MoSiC2 (R3m) by HSE06 -> computed direct band gap 1.04 eV
Bi2FeCrO6 (R3) by HSE06 -> computed direct band gap 2.78 eV, density 8.44 g/cm³ [experimental value: Bi2FeCrO6 (alloy, R3c): band gap 2.7 eV (film, optical transmission)]
CuHg2GaTe4 (P-42m) by HSE06 -> computed direct band gap 0.50 eV
BBi (boron bismuthide) (P63mc) by r²SCAN+rVV10 -> computed direct band gap 0.21 eV
K2LiCoH6 (R-3m) by HSE06 -> computed direct band gap 4.72 eV
Pb4Sn2Ta2O13 (lead tin tantalum oxide) (C2221) by HSE06 -> computed direct band gap 2.70 eV
Al2AsP (I-42d) by HSE06+D3 -> computed direct band gap 2.09 eV, computed band-gap energy (incl. SOC) 2.03 eV, density 3.17 g/cm³, energy relative to competing phases 3 meV per atom
NSOF7 (P1) by HSE06 -> computed direct band gap 5.45 eV
Si6Sb3As (R3m) by HSE06+D3 -> computed direct band gap 0.52 eV, density 4.20 g/cm³, energy relative to competing phases 134 meV per atom
Se8S (C2) by HSE06 -> computed direct band gap 1.90 eV
Li2CdSiTe4 (I-4) by HSE06 -> computed direct band gap 2.57 eV
Rb2Ba2ZrSb2Te2 (C2/c) by HSE06 -> computed direct band gap 1.73 eV
VCoGe (F-43m) by HSE06 -> computed direct band gap 2.13 eV
Li2Ti2NiPdIn2 (P-4m2) by HSE06 -> computed direct band gap 0.95 eV
Bi4As2S3 (P-3m1) by HSE06+D3 -> computed direct band gap 0.95 eV, computed band-gap energy (incl. SOC) 0.00 eV, density 7.99 g/cm³, energy relative to competing phases 69 meV per atom
AgPa3N4S2 (R3m) by HSE06 -> computed direct band gap 2.68 eV, computed band-gap energy (incl. SOC) 2.36 eV, density 9.01 g/cm³, energy relative to competing phases -8 meV per atom
Ti3GeO8 (P-4m2) by HSE06+D3 -> computed direct band gap 4.03 eV, density 4.36 g/cm³, energy relative to competing phases 37 meV per atom
rock-salt nickelous oxide by r²SCAN+U+rVV10 -> computed direct band gap 3.87 eV [experimental value: NiO (R-3m): band gap 4.0 eV (powder, O K-edge x-ray emission and absorption)]
chalcopyrite NaPN2 by HSE06 -> computed direct band gap 6.36 eV
BaHfS3 (barium hafnium sulfide) (R-3) by HSE06 -> computed direct band gap 3.58 eV
CF-type calcium monoaluminate by r²SCAN -> computed direct band gap 5.47 eV
AgInSe2 (AISe) (R3m) by r²SCAN+rVV10 -> computed direct band gap 0.51 eV [experimental value: AgInSe2 (chalcopyrite, I-42d): band gap 1.24 eV (300 K)]
TiRuO4 (titanium ruthenium oxide) (Cmmm) by HSE06 -> computed direct band gap 1.80 eV
La3BiThO4Te (Pm) by HSE06 -> computed direct band gap 0.95 eV, density 7.89 g/cm³
Mg2Mo3O8 (magnesium molybdenum oxide) (P63mc) by HSE06 -> computed direct band gap 2.98 eV, computed band-gap energy (incl. SOC) 2.98 eV
Li2Ge2Te3 (R-3m) by r²SCANh -> computed direct band gap 1.54 eV, computed band-gap energy (incl. SOC) 1.34 eV, density 5.12 g/cm³, energy relative to competing phases 122 meV per atom
Ca3MgGeN4 (Pnna) by r²SCAN -> computed direct band gap 2.40 eV
Be3SiAs2Se2 (P-4m2) by HSE06 -> computed direct band gap 1.93 eV, computed band-gap energy (incl. SOC) 1.82 eV
CuFe2P2N5 (Cmc21) by HSE06 -> computed direct band gap 3.30 eV
Li2Zr2Rh2TlSb (I-42d) by HSE06 -> computed direct band gap 1.67 eV, computed band-gap energy (incl. SOC) 1.56 eV
zinc-blende ZnS (F-43m) by HSE06 -> computed direct band gap 3.43 eV [experimental value: band gap 3.68 eV (zinc blende, direct, bulk)]
CdGe6Te7 (R3m) by HSE06 -> computed direct band gap 1.13 eV